Task: estimate the PET-OMat-S (machine-learned potential) result for W₂ReO₉ (Cmmm).
Answer: average volume per atom 15 A^3/atom

Task: estimate the GGA-PBE result for Zr2AlN (P63/mmc) (+2% biaxial strain in the (0001) plane).
Answer: average volume per atom 17 A^3/atom

Task: estimate the GGA-PBE result for double perovskite Ba2ScNbO6 (Fm-3m).
Answer: average volume per atom 14 A^3/atom

Q: What does GGA-PBE give for CdZnSSe (P3m1) ((0001)-plane biaxial strain: +0.5%)?
A: The average volume per atom is 25 A^3/atom.

Task: estimate the LDA result for Li₃As (Fm3̄m).
Answer: average volume per atom 14 A^3/atom
When Li3As (P63/mmc) is measured, the volume is 16.27 Å³/atom (diffraction).

Task: estimate the GGA-PBE result for θ-Al₂O₃.
Answer: average volume per atom 10 A^3/atom
In the lab, Al2O3 (C2/m) shows a volume of 9.37 Å³/atom (diffraction).

Q: What does r²SCAN give for HfWTi₂O₈ (Imm2) (uniaxial [010] strain of -2.4%)?
A: The average volume per atom is 11 A^3/atom.

Q: What does GFN1-xTB (tight binding) give for InN (P63/mmc)?
A: The average volume per atom is 15 A^3/atom.
As measured, InN (P63mc) has a volume of 15.39 Å³/atom (diffraction).

Task: estimate the rev-vdW-DF2 result for AsS (P63/mmc).
Answer: average volume per atom 19 A^3/atom
Experimentally, AsS (P21/c) has a volume of 24.96 Å³/atom (293 K, diffraction).

Task: estimate the r²SCAN result for SnWO5 (Pm) (+0.75% biaxial strain in the (010) plane).
Answer: average volume per atom 14 A^3/atom

Task: estimate the MEAM (force field) result for A15 V₃Co ((001)-plane biaxial strain: +0.8%).
Answer: average volume per atom 13 A^3/atom

Q: What does GGA-PBE give for Hf₁₈Co₅Sn₃Si (Pm)?
A: The average volume per atom is 20 A^3/atom.

Task: estimate the PET-OMat-S (machine-learned potential) result for CaAl₂HfO₆ (Imm2) (at p = 12 GPa).
Answer: average volume per atom 10 A^3/atom

Q: What does GGA-PBE give for SnGe₂Te₃ (P3̄m1)?
A: The average volume per atom is 29 A^3/atom.

Q: What does RPBE give for NiAs-type PtSb?
A: The average volume per atom is 22 A^3/atom.
Experimentally, it has a volume of 20.20 Å³/atom (diffraction).

Q: What does GGA-PBE give for Mn₂PtNi₉ (P4/mmm)?
A: The average volume per atom is 12 A^3/atom.